Computed values

| Crystal | Space group | System | Functional | Remark | Result | experiment |
|---|---|---|---|---|---|---|
| TiAgIn₂ | P3m1, No. 156 | - | r2SCAN | - | ab-plane ρ × λ 16.62 10⁻¹⁶ Ω m²; product of resistivity and electron mean free path along the c direction 68.55 10⁻¹⁶ Ω m² | - |
| Y₂PS | P4/mmm, No. 123 | - | HSEsol | - | computed bandgap energy 0.0 eV | - |
| TaNbC₂ | P6̄m2, No. 187 | - | PBEsol | doubtful | ρ(300 K) 79 μΩ-cm | - |
| 4H-silver | P6₃/mmc, No. 194 | input structure in space group P63/mmc | LDA | doubtful: it includes the strain energy of another functional's geometry | E − E_fcc 2.70 meV per atom | - |
| ZrCu₂In | Fm3̄m, No. 225 | - | LDA | - | D(E) averaged from about 0.2 eV below to about 0.2 eV above EF 0.318 states/eV per atom; mean carrier speed at the Fermi energy 7.058 10⁵ m/s | - |
| Al4SbP3 | P-43m | - | r2SCAN | doubtful: it includes the strain energy of another functional's geometry | mixing energy relative to AlP and AlSb in the F4̄3m structure 63.97 meV per atom | - |
| rock-salt barium sulfide | - | biaxially strained by -1.6% in the (110) plane | PBEsol | - | aggregate compressional wave velocity VP 4.398 km/s; transverse wave speed cT in a polycrystalline solid 2.461 km/s; Debye temperature (elastic) 258.9 K | - |
| delafossite silver indium oxide | - | - | TPSS | doubtful: the gap is so narrow that the bands may be inverted | harmonic mean of the directional hole effective masses 1.452 m_0 | - |
| LiCuGa₂Te₄ | I4̄, No. 82 | - | PET-OMAD-S (machine-learned potential) | - | transverse wave speed cT in a polycrystalline solid 1.803 km/s; Debye temperature (elastic) 198.1 K | - |
| Cd₄Te₃S | Cm, No. 8 | - | PBEsol | - | V/N 32 A^3/atom | - |
| RhIrAl₂ | P4/mmm, No. 123 | fixed RhNiAl₂ cell | PBEsol | - | ρ(300 K) 5 μΩ-cm | - |
| Si₂GeSn | Pmm2, No. 25 | - | r2SCAN | - | min. optical phonon freq. at Γ (imag. as negative) 86.84 1/cm | - |
| Ni₃CdN | Pm3̄m, No. 221 | +3% (001) biaxial strain, out-of-plane dimension fixed | AM05 | - | computed bandgap energy 0.0 eV | - |
| TaIrNiAl | P4mm, No. 99 | - | PBEsol | - | density 13.91 g/cm³; mean distance to the closest neighbouring atom 2.556 Å; a-axis lattice constant 2.854 Å; c-axis length 6.725 Å; average nearest-neighbor distance at the 14-coordinate Ir site 2.822 Å | - |
| hcp scandium | P6₃/mmc, No. 194 | -1.5% strain applied along the [0001] axis | PBEsol | - | ab-plane ρ × λ 13.53 10⁻¹⁶ Ω m²; product of resistivity and electron mean free path along the c direction 4.943 10⁻¹⁶ Ω m²; strain energy 1.491 meV per atom; applied uniaxial stress (σ > 0 for tension) -1.495 GPa | - |
| beta-silicon carbide | - | - | optB88-vdW | - | CBM effective mass 0.30 m_0 | electron mass = 0.32 m_e (3C, conductivity) |
| 1T-palladium ditelluride | - | - | PBE | - | D(E) averaged from about 0.2 eV below to about 0.2 eV above EF 0.492 states/eV per atom; mean carrier speed at the Fermi energy 6.321 10⁵ m/s | - |
| zinc-blende SiGe | F-43m | -1% biaxial strain in the (001) plane | PBE | - | V/N 22 A^3/atom | - |
| InZnSb | P4/nmm | on the lattice of NaZnSb | LDA (VWN) | - | D(E) averaged from about 0.2 eV below to about 0.2 eV above EF 0.366 states/eV per atom | - |
| RuAu | P6̄m2, No. 187 | - | PBEsol | - | K0 246 GPa | - |
| defect chalcopyrite zinc gallium selenide | - | - | PBEsol | without LO-TO splitting | highest optical phonon frequency at Γ 254 1/cm | highest zone-centre phonon = 259 cm⁻¹ (room-temperature Raman) |
| GaAl₃N₄ | I4̄2m, No. 121 | - | PBEsol | - | Debye temperature (elastic) 806.7 K | - |
| Cd2HgS3 | I-4m2 | - | HSE06@PBE | - | computed bandgap energy 1.4 eV | - |
| zircon-type lutetium phosphate | - | external pressure of 3 GPa | PBE | - | computed min. direct gap 5.910 eV | LuPO4 (I41/amd) at ambient pressure: optical gap = 8.6 eV (host exciton creation energy) |